B1 LaTe by PBE => volume 34.1 Å³/atom [observed: volume 32.91 Å³/atom (diffraction)]
Cs2AgBiCl6 double perovskite in Fm-3m by BEEF-vdW => elastic constant C33 30.2 GPa, elastic constant C44 8.1 GPa, elastic constant C66 8.1 GPa [observed: C44 8.6 GPa (give or take 1, at 293 K, by Brillouin light scattering, on a single crystal)]
EuF₂ in Fm3̄m by PBEsol+U (remark: on the crystal relaxed again in that, with a U of 8.8 eV on Eu) => static dielectric constant 8.6 [observed: static permittivity 7.7 (298 K, at 1-300 kHz)]
B2 TiNi in Pm-3m by PBEsol => volume 13.1 Å³/atom [observed: TiNi (P21/m): volume 13.68 Å³/atom (diffraction)]
cubic perovskite BaO₃Zr by revPBE+D3 => formation energy -3.29 eV/atom [observed: formation enthalpy -1780 kJ/mol (298 K, Barin's thermochemical tables)]
orthorhombic I, geometry from r2SCAN plus rVV10 nonlocal correlation by HLE17 => calculated least direct gap 1.23 eV [observed: band gap 1.3 eV]
rhombohedral S in R-3 by vdW-DF2 => volume 26.6 Å³/atom [observed: volume 24.10 Å³/atom (diffraction)]
O₄SiZr in I4₁/amd by revTPSS => elastic constant C33 461 GPa, elastic constant C44 104 GPa, elastic constant C66 44.7 GPa [observed: C33 490 GPa (zircon), C44 113.3 GPa (zircon), C66 48.5 GPa (ultrasonic pulse superposition and phase comparison)]
La₂S₅Zr in Pnma by r²SCAN+D4 => formation energy -2.33 eV/atom
jacobsite (Fe₂MnO₄) by vdW-DF-cx => lattice constant a 8.353 Å [observed: a = 8.5 Å]
Ba₂CuO₆Te in C2/m by optB88-vdW (remark: in its own antiferromagnetic order) => magnetic moment 0.00 μB/atom
Na₂O₇Ti₃ in P2₁/m by BLYP => lattice constant a 8.740 Å, lattice constant b 3.824 Å, lattice constant c 9.365 Å, cell angle β 101.95 degrees
Cs2AgBiBr6 in Fm-3m by rVV10 => volume 36.8 Å³/atom
zinc-blende AsGa in F4̄3m, r2SCAN-optimized structure by TASK => calculated band gap 1.54 eV [observed: band gap 1.42 eV (298 K, direct)]
monazite NdO₄P by HSE06+D3 => electronic permittivity 3.20
K3Ta2AsS11 in Cc by HSE06, corrected for spin-orbit coupling => calculated band gap 2.80 eV [observed: optical gap 2.21 eV (powder, electronic absorption spectroscopy)]
KSb5S8 in Pc by r2SCAN => volume 27.1 Å³/atom
Al₂₀LaV₂ in Fd3̄m by LAK => lattice constant a 14.518 Å [observed: a = 14.623 Å (293 K, diffraction)]
CdCsDySe₃ in Cmcm, geometry from r2SCAN plus rVV10 nonlocal correlation by r²SCANh (remark: 4f levels left out) => calculated least direct gap 3.26 eV [observed: band gap 2.57 eV (single crystal, (010) face)]
In₂Na₂S₆Si in Cc by HSE06 => calculated band gap 3.49 eV [observed: band gap 3.27 eV (monoclinic)]
zinc-blende GaP by RPBE => volume 21.4 Å³/atom [observed: volume 20.24 Å³/atom (diffraction)]
C₂Cr₃ in Pnma by revTPSS => volume 8.6 Å³/atom [observed: volume 8.98 Å³/atom (diffraction)]
α-Sr by OFR2 => lattice constant a 6.010 Å [observed: a = 6.08 Å (fcc, 298 K)]
Ag₂NbP₂S₈ in Pnma by r²SCAN+D4 => lattice constant a 12.241 Å, lattice constant b 26.517 Å, lattice constant c 6.759 Å [observed: a = 12.219, b = 26.372, c = 6.752 Å (diffraction, on the paper's own axes)]